Formula	Symmetry	System	measured	Method	Remark	Result
Zn6SeS2Te3	P31m, no. 157	-	-	Stillinger-Weber (force field)	-	bulk modulus K 89 GPa
MoVC	I-4m2, no. 119	-	-	DFT-LDA	doubtful: it includes the strain energy of another functional's geometry	E_f -0.22 eV atom⁻¹
SnNb3	-	film with its surfaces parallel to the (111) planes, thickness t ≈ 7 Å	-	rVV10	-	calculated energy band gap 0.00 eV
ordered In0.5Ga0.25Al0.25P(11-20) surface	P3m1, no. 156	10.1-Å-thick slab	-	PET-MAD-S 1.6+D3(BJ) (machine-learned potential)	-	surface energy γ 0.82 J/m2
WTiSi4(010) surface	Amm2, no. 38	5.0-Å-thick slab	-	DFT (PBEsol)	-	mean density of states in a window of roughly ±0.2 eV centred on EF 0.559 states/eV per atom
KLaTi2O6	Cm	neutral O vacancy (site 2 of 4), 30-atom cell	-	DFT (PBE)	doubtful: the moment doesn't fit the electron count, so bands are partly filled on this k-mesh	cell spin magnetic moment 1.25 Bohr magnetons; largest local spin magnetic moment μ_spin 0.109 Bohr magnetons
B20 NiSi	P213	neutral C interstitial, 32-atom cell	-	DFT-LDA	-	mean density of states in a window of roughly ±0.4 eV centred on EF 0.343 states/eV per atom
LuPd3	Pm-3m	-	-	r²SCAN+SOC	doubtful	mean density of states in a window of roughly ±0.4 eV centred on EF 0.466 states/eV per atom
Sr2TiNbO6	P4/mmm	neutral O vacancy (next to 1 Nb and 1 Ti), 30-atom cell	-	r²SCAN+D3(BJ)-ATM	-	mean density of states in a window of roughly ±0.4 eV centred on EF 0.270 states/eV per atom
CoNiAl2	I4/mmm	(100) surface, 6.1 Å film	-	EAM (force field)	-	surface energy γ 2.38 J/m2
ordered Cd0.75Zn0.25S	Amm2, no. 38	-	-	SevenNet-l3i5 (machine-learned potential)	-	average volume per atom 24.6 Å^3/atom
Pt4CrV	C2/m, no. 12	-	-	MACE-MPA-0 (machine-learned potential)	not the ground state; without LO-TO splitting	top zone-centre optical mode 241 cm^-1
ordered Ga0.6Al0.4As(11-20) surface	R3m, no. 160	6.1-Å-thick slab	-	DFT (PBE)	-	E_vac − E_VBM 5.14 eV
SrS	-	film with its surfaces parallel to the (001) planes, thickness t ≈ 12 Å	-	DFT (PBE)	-	E_vac − E_VBM 4.57 eV
ordered Sn0.5Ge0.5Te(010) surface	Cm, no. 8	4.3-Å-thick slab	-	HSE06@PBE	-	calculated smallest valence-to-conduction band gap at the same k-point 1.079 eV
HfO2(100) surface	P4_2/nmc, no. 137	5.3-Å-thick slab	HfO2 (phase not stated): electron affinity = 2.7 eV	DFT (PBE)	-	EA 2.08 eV
ordered Hg0.25Zn0.75S(010) surface	Cm, no. 8	9.6-Å-thick slab	-	DFT (PBEsol)	-	E_vac − E_VBM 5.93 eV
AlGaInN3(100) surface	P2_1, no. 4	9.8-Å-thick slab	-	PBEsol+D3(BJ)	-	EA 4.10 eV
IrRh2Co	Pmm2, no. 25	-	-	DFT (PBE)	-	mass density 13.94 g/cm^3; average nearest-neighbour interatomic distance 2.655 Å; unit cell dimension a 2.698 Å; cell parameter along the b axis 4.314 Å; c-axis lattice parameter 4.678 Å; mean separation ⟨d⟩ between cobalt and its 12 closest neighbors 2.677 Å
Pt2SnS2TeSe3	-	two-dimensional structure	-	HSE06 hybrid DFT	doubtful: it includes the strain energy of another functional's geometry	E_mix (reference: SnPt2S2Se4 and SnPt2S2Te4 sheets of the same type) 5.819 meV atom⁻¹
Mo3Se5S	-	sheet	-	HSE06@PBE	-	calculated energy band gap 1.98 eV
PbSn3Cs4Br12	Im-3m, no. 229	-	-	DFT (PBEsol)	-	E_f -1.38 eV atom⁻¹
InS	P63/mmc	-	InS (Pnnm): formation enthalpy = -133.9 kJ/mol (298 K)	PET-OMat-S+D3(BJ) (machine-learned potential)	-	E_f -0.60 eV atom⁻¹
zinc-blende GeC	F-43m	-	-	MACE-MPA-0+D3(BJ) (machine-learned potential)	-	bulk modulus K 179 GPa
ordered PbS0.25Se0.5Te0.25	C2/m, no. 12	-	-	DFT (PBEsol)	doubtful	conduction-band effective mass 0.11 m_e
AlB2P3(11-20) surface	P3m1, no. 156	8.5-Å-thick slab	-	DFT (PBE)	-	average nearest-neighbour interatomic distance 2.014 Å; slab thickness between the outermost nuclei 8.006 Å; minimum nearest-neighbour distance 1.917 Å
Te-I	-	-	volume = 33.77 Å³/atom (diffraction)	PET-MAD-S 1.6 (machine-learned potential)	doubtful: it relaxed to a cell whose proportions differ from the given one's by over 8%	average volume per atom 36.5 Å^3/atom
Al2GaB3N3P3	P-62m	-	-	PBEsol+D3(BJ)	-	energy relative to the composition-weighted average of AlBNP and GaBNP in their P-6m2 forms -4.499 meV atom⁻¹
AlIn2N3	Cmc2_1, no. 36	-	-	DFT (PBE)	-	unit cell dimension a 10.28 Å; cell parameter along the b axis 5.918 Å; c-axis lattice parameter 5.496 Å; mass density 5.933 g/cm^3; average nearest-neighbour interatomic distance 1.998 Å; minimum nearest-neighbour distance 1.907 Å
Pb4PdFe	I422, no. 97	Cu_Fe, 25% Cu doping	-	DFT (PBEsol)	-	unit cell dimension a 6.859 Å; c-axis lattice parameter 5.712 Å; mean dopant–neighbour distance over the 10 closest atoms 2.927 Å; ΔV/V (per-atom volumes) 0.498 %
VNbTa2O10	Pm, no. 6	-	-	SCAN	doubtful: it includes the strain energy of another functional's geometry	E_f -2.75 eV atom⁻¹
rock-salt ScN	Fm-3m	-	Debye temperature = 721 K	DFT (PBE)	doubtful	longitudinal sound velocity vl (polycrystalline) 9.655 km/s; shear sound speed (polycrystalline) 5.986 km/s; Debye temperature from elastic constants 869.7 K